{"compound": "CdPd11Au6In6Sn6", "space_group": "P31m", "method": "LAK", "density of states within about 0.4 eV of the Fermi level [states/eV per atom]": 0.346}
{"compound": "Si3Ge3N8", "space_group": "Pm, No. 6", "system": "Bi_Si (site 3 of 3), 1/6 substitution", "method": "DFT (PBE)", "remark": "doubtful", "net spin moment of the cell [μB]": 0.499, "largest spin moment on one atom [μB]": 0.093}
{"compound": "LiOH (lithium hydroxide)", "space_group": "P4/nmm, No. 129", "system": "2D form, number of layers: 1", "method": "PBE+D3(BJ)", "ionization potential [eV]": 5.11}
{"compound": "Li3In", "space_group": "I4/mmm, No. 139", "system": "Va_In (q = 0), 32-atom supercell, Li-rich conditions", "method": "DFT (PBE)", "defect formation energy [eV]": 0.28}
{"compound": "Mg3ZnO4", "space_group": "Pm-3m", "system": "Cu substituting for Zn, 1 in 4", "method": "PBEsol+D3(BJ)+U", "remark": "doubtful", "net spin moment of the cell [μB]": 1, "largest spin moment on one atom [μB]": 0.507}
{"compound": "Sn2SiGeO8", "space_group": "Pmmm, No. 47", "method": "HSEsol", "calculated band gap [eV]": 2.80}
{"compound": "delafossite AgRhO2", "system": "Mn_Ag, Mn doping level: 25%", "method": "r2SCAN0", "remark": "doubtful: the moment doesn't fit the electron count, so bands are partly filled on this k-mesh", "calculated widest gap near the Fermi level [eV]": 1.373, "calculated gap between filled and empty levels [eV]": 0.000, "net spin moment of the cell [μB]": 4.148, "largest spin moment on one atom [μB]": 4.293, "measured": "undoped AgRhO2 (R-3m): band gap 1.7 eV (powder, diffuse reflectance)"}
{"compound": "TiRuO4", "space_group": "P-421m", "system": "neutral Ti vacancy, 24-atom cell", "method": "r2SCAN meta-GGA", "density of states within about 0.4 eV of the Fermi level [states/eV per atom]": 0.578}
{"compound": "Cu2O (cuprous oxide)", "space_group": "P42/nnm, No. 134", "system": "Va_O (q = 0), Cu-rich chemical potentials, 24 atoms per supercell, biaxial ε∥ = +0.8% in (001)", "method": "PET-OMat-S (machine-learned potential)", "defect formation energy [eV]": 0.94}
{"compound": "In2Ga3N2As3", "space_group": "Imm2, No. 44", "system": "(100) facet, 3.9 Å slab", "method": "DFT (PBE)", "mean distance to the nearest neighbour [Å]": 2.230, "distance between the film's outermost nuclei [Å]": 6.370, "shortest distance between two atoms [Å]": 1.851}
{"compound": "CdZnS2", "space_group": "P3m1", "system": "(11-20) surface, 7.9 Å film", "method": "DFT (PBEsol)", "surface energy [J/m²]": 0.36}
{"compound": "LaZn3O4", "space_group": "P-43m, No. 215", "method": "DFT (PBE)", "volume [Å³ per atom]": 14.8}